DFT results

In experiments on Ni31Si12 (P321), the volume is 11.01 Å³/atom (diffraction).
Task: estimate the r2SCAN result for γ-Ni31Si12.
Answer: volume 10.7 Å³/atom

Task: estimate the r²SCAN+U result for Fe10OF19 (space group Amm2).
Answer: shear modulus 33.1 GPa, Young's modulus 90.5 GPa, Poisson ratio 0.37, density 4.29 g/cm³, hydrostatic bulk modulus 112 GPa and universal anisotropy index 2.1

Experimentally, C6H3ClN2O5 (P21) has a volume of 12.12 Å³/atom (293 K, diffraction).
Task: estimate the r²SCAN+rVV10 result for C6H3ClN2O5 (space group P21).
Answer: volume 11.2 Å³/atom

Task: estimate the r2SCAN result for La3Mg2Ag4 (space group C2/m).
Answer: nearest neighbours (Mg–Ag) 2.83 Å and nearest neighbours (La–Ag) 3.13 Å

Task: estimate the r2SCAN result for EuAl2Ge (space group Pnma).
Answer: bulk modulus 60 GPa

Task: estimate the r2SCAN result for Sc3AsO7 (space group C2221).
Answer: nearest neighbours (As–O) 1.78 Å and nearest neighbours (Sc–O) 2.03 Å

Q: What does r2SCAN give for Y4Cu3Ga (space group R-3m)?
A: The unscreened plasma energy of free electrons is 3.78 eV, the least unscreened plasma energy over polarisations is 3.72 eV, the lowest plasmon is 12.37 eV, the plasmonic quality −ε1/ε2 at 633 nm is 0.02, the sunlight absorbed by an opaque piece is 45 % and the daylight through a 10 nm film is 38 %.

Q: What does r2SCAN give for EuAg5 (space group P6/mmm)?
A: The elastic constant (C11) is 104 GPa, the elastic constant (C12) is 53.3 GPa, the elastic constant (C13) is 55.6 GPa, the elastic constant (C33) is 129 GPa and the elastic constant (C44) is 22.4 GPa.

Task: estimate the r2SCAN result for La3YGe2 (space group Immm).
Answer: log moment slope with log volume 1.37 and hydrostatic bulk modulus 53.6 GPa

Task: estimate the r²SCAN+SOC result for C10H18O6 (space group P21/c).
Answer: valence spin splitting 0.00 meV, valence spin splitting coefficient α 0.00 eV Å, conduction spin splitting 0.00 meV and conduction spin splitting coefficient α 0.00 eV Å

Task: estimate the r2SCAN result for Y4MgRu2Ag (space group R-3m).
Answer: electrons per atom (filled shells, Y 4d) 2.2, band centre from the Fermi level (filled shells, Y 4d) -1.83 eV, electrons per atom (filled shells, Ru 4d) 7.6, band centre from the Fermi level (filled shells, Ru 4d) -1.66 eV, electrons per atom (filled shells, Ag 4d) 9.7 and band centre from the Fermi level (filled shells, Ag 4d) -5.52 eV

Task: estimate the r2SCAN result for La2Au2Sn (space group P4/mbm).
Answer: bulk modulus 74 GPa

Task: estimate the r2SCAN result for Sc6Co2Sn (space group Immm).
Answer: nearest neighbours (Co–Co) 2.19 Å, nearest neighbours (Sc–Co) 2.46 Å and nearest neighbours (Sc–Sn) 2.90 Å

Task: estimate the HSE06 result for FrTlO (space group C2/m).
Answer: calculated band gap 1.92 eV

Q: What does r2SCAN give for MgZnGa (space group C2/m)?
A: The interband ε2 (3 eV) is 14 and the interband ε2 (5 eV) is 2.6.

Task: estimate the r²SCAN shifted to the HSE06 gap result for CsPO2Cl2 (space group Pnma).
Answer: onset of direct absorption at 1 per μm 6.82 eV, calculated onset above band gap 0.49 eV, onset of direct absorption at 10 per μm 7.30 eV, direct absorption at 589 nm 0.00 per μm and efficiency of an ideal solar cell 0.5 μm thick by direct absorption 0.0 %